DFT results

RnF₃ (space group P2₁/c)
functional: HSE06+D3
calculated bandgap energy: 4.61 eV

CaZnGe2O6 (space group R-3)
functional: DFT-r2SCAN
V/N: 12.4 Å3/atom
lab value: CaZnGe2O6 (C2/c): volume = 12.01 Å³/atom (298 K, diffraction)